PBE predicts that In2PSb (R3m) (at 1 GPa) has a theoretical band gap of 0.00 eV.

GFN1-xTB (tight binding) gives W₂MoReS₈ (P3m1) (+2.4% uniaxial strain along [11-20], other dimensions held) a theoretical band gap of 0.00 eV.

MS2 predicts that PtNi3Al4 (P4/mmm) has a density of states within about 0.2 eV of the Fermi level of 0.409 states/eV per atom.

PBEsol predicts that SrYCo₄C₄ (F222) has a density of states within about 0.2 eV of the Fermi level of 0.678 states/eV per atom.

PBEsol gives In2AlGaAs4 (P3m1) (at 6 GPa) a lattice constant a of 4.033 Å, a lattice constant c of 13.34 Å, a density of 5.532 g/cm³, a mean distance to the nearest neighbour of 2.442 Å, a shortest distance from As to its first shell of neighbours of 2.398 Å and a longest distance from As to its first shell of neighbours of 2.562 Å.

PBEsol predicts that W₂MoSi₆ (C2/m) (+0.5% biaxial strain in the (010) plane) has a density of states within about 0.2 eV of the Fermi level of 0.089 states/eV per atom, an energy relative to the unstrained cell of 1.065 meV/atom and a mean in-plane stress, positive in tension of 2.623 GPa.

PET-OMat-S (machine-learned potential) predicts that ordered Si₀.₅Sn₀.₅ (Pm3̄m) has an energy relative to the I-4m2 structure of 107.6 meV/atom.

PBEsol gives KCoMnAs₂ (I4̄m2) a net moment of 0.29 μB per atom.

PBEsol gives ordered Cd₀.₅Zn₀.₅F₂ (Cmmm) (-1% uniaxial strain along [100]) a longest distance from F to its first shell of neighbours of 2.229 Å and a mean transverse strain of 0.300 %.

LDA gives molybdenum mononitride (P6₃/mmc) a volume of 9.6 Å³ per atom. In experiments on MoN (P63mc), the volume is 10.01 Å³/atom (diffraction).

MACE-MPA-0 (machine-learned potential) predicts that Ga4NPAs2 (R3m) has a volume of 20.0 Å³ per atom.

PBE gives InGaCdO₄ (R3m) a volume of 13.3 Å³ per atom.

Stillinger-Weber (force field) gives ordered Hg₀.₃₇₅Zn₀.₆₂₅S (Pm) (+3% uniaxial strain along [010], other dimensions held) an energy relative to the unstrained cell of 8.037 meV/atom and a uniaxial stress, positive in tension of 3.909 GPa.

PBEsol predicts that CoNi3Si4 (R3) (+2% uniaxial strain along [0001]) has a theoretical band gap of 0.00 eV.

r2SCAN+D4 predicts that alpha-NaOH (Cmcm) has an energy relative to the P21/m structure of 0.34 meV/atom.

rev-vdW-DF2 predicts that Ge₃BiGaTe₆ (R3m) (+1.2% biaxial strain in the (0001) plane) (remark: doubtful: the average over energy may be far from the value at the Fermi level itself, and can even change the other way) has a density of states within about 0.4 eV of the Fermi level of 0.378 states/eV per atom.

PBE0@PBE predicts that Pb₂GaSbO₆ (P4/mmm) (+2% biaxial strain in the (100) plane) has a theoretical smallest direct gap of 2.393 eV.

PET-OMat-S (machine-learned potential) gives calcite-type ferric borate (remark: not the ground state) a volume of 9.3 Å³ per atom. Measurements on FeBO3 (R-3c) find a volume of 8.95 Å³/atom (diffraction).

revTPSS predicts that LiBiTiSnO₆ (R3) (+2.25% uniaxial strain along [11-20]) has a theoretical band gap of 2.39 eV.

r2SCAN predicts that GaScO₃ (R3̄c) has a theoretical smallest direct gap of 3.920 eV.

r2SCAN+rVV10 gives indium monosulfide (P6̄m2) a theoretical smallest direct gap of 1.216 eV. Measurements on InS (Pnnm) find a smallest direct gap of 2.45 eV (single crystal, 290 K, electroreflectance).

PBE gives Ba₃ZrSn₂O₉ (Cmmm) (-2.25% biaxial strain in the (001) plane, other dimensions held) a mean distance to the nearest neighbour of 2.225 Å, a shortest distance from Ba to its first shell of neighbours of 2.876 Å and a longest distance from Ba to its first shell of neighbours of 2.953 Å.

r2SCAN predicts that LaTlSSe (R3m) has a hole mass (harmonic mean over directions) of 0.416 m_e.

LDA predicts that a nanosheet of FePTe₃ (remark: doubtful) has a work function of 4.92 eV.